First-principles data

NiCo3Si8 (Cmmm, orthorhombic), (001) in-plane biaxial strain of -3%
functional: DFT-PBEsol
remark: doubtful
energy difference ΔE with respect to the unstrained lattice: 24.95 meV atom⁻¹

MgKSb (P4/nmm, tetragonal)
functional: revPBE+D3(BJ)
computed energy gap: 1.4 eV

cesium lead trichloride (Pm-3m, cubic), in the unit cell of CsPbBr3
functional: DFT-PBE
bulk modulus: 11 GPa
measured: unstrained CsPbCl3 (3D perovskite, Pnma): bulk modulus = 25.4 GPa (single crystal, equation-of-state fit to published single-crystal X-ray data)

BiCd2Br (R-3m, rhombohedral), P = 2 GPa
functional: PET-MAD-S 1.6 (machine-learned potential)
average volume per atom: 28 Å3/atom

PtWS2Se2 (C2/m, monoclinic), P = 1 GPa
functional: r²SCAN+rVV10
maximum first-shell Pt–neighbour separation r_max: 2.543 Å
volumetric change: -2.652 %

FeGe2Te2Se (P1, triclinic)
functional: DFT-PBEsol
remark: not the ground state
average volume per atom: 22 Å3/atom

WMoO6 (P4cc), -2% biaxial strain in the (110) plane
functional: DFT-PBEsol
average volume per atom: 13 Å3/atom

ZrGe2SiO8 (Cmmm, orthorhombic), (001) in-plane biaxial strain of +1.6%
functional: DFT-PBEsol
remark: without LO-TO splitting
highest phonon wavenumber at q = 0 (without LO–TO splitting): 810 cm⁻¹

EuTiO3 (Pm-3m)
functional: rSCAN
largest single-site spin moment (m_max): 6.433 Bohr magnetons

Nb4VC2N3 (P-6m2)
functional: DFT-PBE
cell length a: 2.965 Å
unit-cell parameter c: 14.12 Å
volumetric mass density: 7.549 g/cm^3
nearest-neighbor distance averaged over all atoms: 2.199 Å

Sn2ZrMg3O9 (P-3m1, trigonal)
functional: SevenNet-l3i5 (machine-learned potential)
average volume per atom: 14 Å3/atom

TiSnPb2O6 (P4mm, tetragonal)
functional: DFT-PBEsol
remark: doubtful
me*: 0.77 m₀

antifluorite Rb2Se (Fm-3m)
functional: HSE06@PBE
computed energy gap: 2.6 eV

GaAlOs4O8 (F-43m, cubic)
functional: LDA+U
near-Fermi-level density of states (DOS, window half-width ≈ 0.4 eV): 0.682 states/eV per atom
spin polarization near EF: -10.44 %
largest single-site spin moment (m_max): 0.453 Bohr magnetons

MoNiSi (F-43m)
functional: DFT-PBE
E_f: 0.0 eV/atom

K2BiNbO6 (Fm-3m), on the lattice of K2TaNbO6
functional: DFT-PBEsol
remark: doubtful
mean electronic dielectric constant ε∞: 5.496
zero-frequency electronic refractive index (directional average): 2.344

rock-salt InN (Fm-3m), started as Cmcm
functional: PBE+D3
remark: doubtful: it includes the strain energy of another functional's geometry
E_f: 0.2 eV/atom
measured: InN (P63mc): formation enthalpy = -4.8 kcal/mol (298 K)

NbWS4 (P-6m2, hexagonal)
functional: rVV10
average volume per atom: 19 Å3/atom

In2GaAlSb4 (P3m1), -1.2% biaxial strain in the (0001) plane
functional: PET-MAD-S 1.6 (machine-learned potential)
average volume per atom: 31 Å3/atom

ordered Sn0.25Ge0.75 (R3m, rhombohedral), +2% axial strain in the [0001] direction
functional: r²SCAN+D3(BJ)
average volume per atom: 26 Å3/atom

rutile germania, P = 12 GPa
functional: MACE-MPA-0 (machine-learned potential)
average volume per atom: 9 Å3/atom
measured: GeO2 (P42/mnm) at ambient pressure: volume = 9.21 Å³/atom (diffraction)

Y2PF3 (Cmmm, orthorhombic), P = 2 GPa
functional: DFT-PBEsol
remark: without LO-TO splitting
highest phonon wavenumber at q = 0 (without LO–TO splitting): 535 cm⁻¹

orthorhombic MnNiGe (Pnma), +1.2% uniaxial strain along [010]
functional: PET-OMat-S (machine-learned potential)
energy difference ΔE with respect to the unstrained lattice: 0.465 meV atom⁻¹
uniaxial stress σ (positive in tension): 0.974 GPa

ReMoS4 (P-6m2, hexagonal)
functional: DFT-PBE
magnetization M: 0.1 μB/atom

TiMg2SiO6 (R3, rhombohedral), +2% axial strain in the [0001] direction
functional: DFT-PBEsol
computed minimum direct band gap: 3.413 eV

TlBi (R-3m)
functional: PBEsol+D3
remark: doubtful: it includes the strain energy of another functional's geometry
total energy with respect to the CsCl structure type: -47.39 meV atom⁻¹

Al2GaYO6 (R32, rhombohedral), ordered R3 structure with 75% unlike-atom pairs
functional: MACE-MPA-0 (machine-learned potential)
average volume per atom: 10 Å3/atom

TlBiS2 (R-3m), +0.75% biaxial strain in the (0001) plane
functional: DFT-PBE
remark: without LO-TO splitting
highest phonon wavenumber at q = 0 (without LO–TO splitting): 229 cm⁻¹

Ni2OSBr2 (Pmm2)
functional: DFT (LDA)
magnetization M: 0.0 μB/atom

Sc2TaVO8 (I-4), -1.5% biaxial strain in the (001) plane
functional: DFT (r2SCAN)
cell length a: 4.861 Å
unit-cell parameter c: 10.66 Å
volumetric mass density: 5.932 g/cm^3
nearest-neighbor distance averaged over all atoms: 1.857 Å
shortest center-to-vertex distance in the O coordination polyhedron: 1.723 Å
maximum first-shell O–neighbour separation r_max: 2.222 Å

BaMgF2Cl2 (Cm)
functional: DFT-PBE
E_f: -3.0 eV/atom

ordered Sn0.125Si0.875C (R3m, rhombohedral), under biaxial strain of +3% in the (0001) plane, other dimensions fixed
functional: GFN1-xTB (tight binding)
directionally averaged hole effective mass (harmonic mean): 1.080 m₀